DFT results

1. beta-bismuth tetratitanate, +1% (001) biaxial strain: PET-OMat-S (machine-learned potential) volume 12.7 Å³/atom; vs expt.: unstrained Bi2Ti4O11 (C2/m): volume 12.24 Å³/atom (diffraction)